First-principles data

## InAlAsSb [P3m1], neutral As-on-In antisite, 36-atom cell
r2SCANh results
remark: doubtful: the step to a band edge, which was taken from another method's bands, may not hold here
calculated widest gap near the Fermi level: 0.809 eV
calculated gap between filled and empty levels: 0.809 eV

## ordered In0.5Ga0.5P0.5As0.5 [P222_1], antimony at the arsenic position (SbAs), 1 of 8 replaced
vdW-DF2 results
calculated gap between filled and empty levels: 0.076 eV

## L12 PtNi3 [Pm-3m]
PBEsol+DMFT results
largest lasting moment of a d shell in the paramagnet: 0.307 μB
largest instantaneous moment of a d shell: 1.053 μB

## BaZrO3 [I4/mcm], Sr substituting for Ba, 1 in 8
HISS results
calculated widest gap near the Fermi level: 5.644 eV
calculated gap between filled and empty levels: 5.644 eV
measured: undoped BaZrO3 (Pm-3m): band gap = 4.93 eV (powder, diffuse reflectance)

## BeZn2SeTe2 [P3m1], (11-20) surface, 10.2 Å film
HSE06 results
electron affinity: 3.18 eV

## NbAuAl [I4mm], (100) surface plane, 8.9 Å thick film
PBEsol results
density of states within about 0.2 eV of the Fermi level: 0.589 states/eV per atom

## RbNbI2Cl4 [P-1]
r2SCAN results
volume: 34.2 Å³/atom

## ZrPd5In4 [P4/mmm], (110) surface, 9.4 Å film
PBEsol results
work function: 4.39 eV

## YScSe2 [Cm]
PBEsol results
volume: 21.5 Å³/atom

## TiMo2Ge6 [C222], arsenic at the germanium position (AsGe) (next to 5 Ge, 2 Mo and 3 Ti), 1 of 24 replaced
HSE06 results
density of states within about 0.4 eV of the Fermi level: 0.277 states/eV per atom

## NiCuIn4 [P4/mmm]
PBEsol results
lowest optical phonon at the zone centre (negative if imaginary): 74.50 cm⁻¹

## EuFe2Si2 [I4/mmm], ruthenium at the iron position (RuFe), 1 of 10 replaced
MACE-MPA-0 (machine-learned potential) results
substitution energy: -0.57 eV